DFT results

According to r2SCAN+rVV10, LiBaPt [P4/nmm] has an atomic volume of 24 Å3/atom.

According to DFT-PBE, LaIrP [I41md] has an atomic volume of 21 Å3/atom.

According to DFT-r2SCAN, Mg3Ga8TeO18 [P3] has an atomic volume of 10 Å3/atom.

At the DFT-r2SCAN level, BaPtAs [P-6m2] shows an atomic volume of 26 Å3/atom.

At the DFT-r2SCAN level, CsCl-type NpAs [Pm-3m] shows an atomic volume of 23 Å3/atom. Experiment gives NpAs (Fm-3m) a volume of 24.67 Å³/atom (diffraction).

According to r2SCAN+rVV10, LiZnVS4 [I-4] has an atomic volume of 22 Å3/atom.

At the PBE0 level, ZnPtF6 [R-3] shows an atomic volume of 13 Å3/atom. Experiment gives it a volume of 12.37 Å³/atom (diffraction).

According to r2SCAN+rVV10, Sr2InO3Cl [P4/nmm] has an atomic volume of 17 Å3/atom.

At the DFT-r2SCAN level, metamunirite (sodium vanadium trioxide) shows an atomic volume of 14 Å3/atom. Measurements on it find a volume of 13.85 Å³/atom (diffraction).

At the DFT-r2SCAN level, YScPd2 [Fm-3m] shows an atomic volume of 20 Å3/atom.

At the r2SCAN+rVV10 level, orthorhombic antiperovskite Ba3SiO shows an atomic volume of 30 Å3/atom.

According to DFT-r2SCAN, PtRh2Te2 [Cmcm] has an atomic volume of 19 Å3/atom.

According to DFT-r2SCAN, CsBaRh4Ge4 [Cmmm] has an atomic volume of 23 Å3/atom.

At the r2SCAN+rVV10 level, ThS [Fm-3m] shows an atomic volume of 23 Å3/atom. In the lab, it shows a volume of 22.93 Å³/atom (diffraction).

At the r2SCAN+rVV10 level, TlCdCl3 (thallium cadmium trichloride) [Pnma] shows an atomic volume of 26 Å3/atom. As measured, TlCdCl3 (Pnma) has a volume of 26.44 Å³/atom (diffraction).

According to r2SCAN+rVV10, monazite-type bismuth orthophosphate [P21/c] has an atomic volume of 12 Å3/atom. In the lab, BiPO4 (P21/m) shows a volume of 13.44 Å³/atom (diffraction).

At the DFT-r2SCAN level, La2GdAcO6 [P21] shows an atomic volume of 17 Å3/atom.

According to HSE06+D3, A-type scandium sesquioxide (spin-unpolarized) has an atomic volume of 11 Å3/atom. As measured, Sc2O3 (Ia-3) has a volume of 11.96 Å³/atom (diffraction).

At the DFT-r2SCAN level, MgSc2O4 [Fd-3m] shows an atomic volume of 12 Å3/atom.

According to r2SCAN+rVV10, tetragonal GeS2 [I-42d] has an atomic volume of 23 Å3/atom. Experimentally, GeS2 (I-42d) has a volume of 22.88 Å³/atom (diffraction).

At the DFT-r2SCAN level, BaAcAl4 [P6/mmm] shows an atomic volume of 30 Å3/atom.

At the DFT-r2SCAN level, ZnIr2S4 [Fd-3m] shows an atomic volume of 18 Å3/atom.

At the DFT-r2SCAN level, Ba2(BH4)P [P63mc] shows an atomic volume of 18 Å3/atom.

At the DFT-PBEsol level, TiAuAl2 [P4/mmm] shows an atomic volume of 16 Å3/atom.